Calculated properties

* KMgP in P4/nmm: PW91 shear modulus (Hill average) 20.87 GPa, Young's modulus (Hill average) 51.16 GPa, elastic constant C11 76.17 GPa, elastic constant C12 10.58 GPa, elastic constant C13 17.17 GPa
* zinc selenide in P63mc, in the ZnS lattice: PBEsol shear modulus (Hill average) 18.18 GPa, Young's modulus (Hill average) 51.96 GPa, elastic constant C11 144.5 GPa, elastic constant C12 121.2 GPa, elastic constant C13 97.42 GPa; vs expt.: unstrained ZnSe (F-43m): shear modulus = 29.1 GPa, Young's modulus = 70.9 GPa
* NbTi2VO8 in Cmm2: PET-OMat-S (machine-learned potential) shear modulus (Hill average) 57.88 GPa, Young's modulus (Hill average) 156.6 GPa
* Ba2Li2CS in P-6m2: PET-MAD-S 1.6 (machine-learned potential) shear modulus (Hill average) 22.17 GPa, Young's modulus (Hill average) 56.07 GPa, elastic constant C11 70.51 GPa, elastic constant C12 28.85 GPa, elastic constant C13 24.67 GPa, elastic constant C33 61.16 GPa
* WSiC2 in Pm: PET-OMAD-S (machine-learned potential) shear modulus (Hill average) 86.44 GPa, Young's modulus (Hill average) 230.1 GPa, Poisson's ratio (Hill average) 0.331, longitudinal speed of sound in a polycrystal 6.358 km/s, transverse speed of sound in a polycrystal 3.196 km/s, elastic Debye temperature 471.7 K
* HgZn2SeTe2 in I-4m2: PBE shear modulus (Hill average) 18.43 GPa, Young's modulus (Hill average) 48.46 GPa, elastic constant C11 74.09 GPa, elastic constant C12 21.75 GPa, elastic constant C13 35.45 GPa, elastic constant C33 58.91 GPa
* Al2PAs in P3m1, on the lattice of Ga2PAs: PBE shear modulus (Hill average) 41.98 GPa, Young's modulus (Hill average) 105.8 GPa, elastic constant C11 135.5 GPa, elastic constant C12 49.22 GPa, elastic constant C13 34.47 GPa
* hcp gold: EAM (force field) shear modulus (Hill average) 29.36 GPa, Young's modulus (Hill average) 83.24 GPa, energy relative to the fcc structure 9.54 meV/atom, Poisson's ratio (Hill average) 0.418, longitudinal speed of sound in a polycrystal 3.270 km/s, transverse speed of sound in a polycrystal 1.229 km/s; vs expt.: Au (Fm-3m): shear modulus = 27 GPa, longitudinal speed of sound = 3200 m/s (298 K, approximate typical value), transverse speed of sound = 1.2 km/s (polycrystal, 295 K); Au (fcc, Fm-3m): Young's modulus = 79 GPa (293 K, annealed), Poisson's ratio = 0.42
* GaAl2P3 in P3m1: PBEsol shear modulus (Hill average) 47.92 GPa, Young's modulus (Hill average) 121.2 GPa, elastic constant C11 159.1 GPa, elastic constant C12 54.27 GPa, elastic constant C13 44.77 GPa
* Co2Fe2Ni in I4mm: MEAM (force field) shear modulus (Hill average) 70.79 GPa, Young's modulus (Hill average) 188.9 GPa
* BaCaPd4Sb4 in I4/mmm: PET-OMAD-S (machine-learned potential) shear modulus (Hill average) 25.03 GPa, Young's modulus (Hill average) 67.18 GPa, elastic constant C11 101.2 GPa, elastic constant C12 52.92 GPa, elastic constant C13 51.55 GPa, elastic constant C33 125.4 GPa
* niobium nitride in I41md: PET-OMat-S (machine-learned potential) shear modulus (Hill average) 203.5 GPa, Young's modulus (Hill average) 501.4 GPa, elastic constant C11 635.2 GPa, elastic constant C12 176.2 GPa, elastic constant C13 151.2 GPa, elastic constant C33 585.5 GPa; vs expt.: NbN (hexagonal epsilon-NbN, P63/mmc): shear modulus = 200.5 GPa (ceramic, 300 K, ultrasonic interferometry); NbN (ε, hexagonal, P63/mmc): Young's modulus = 480 GPa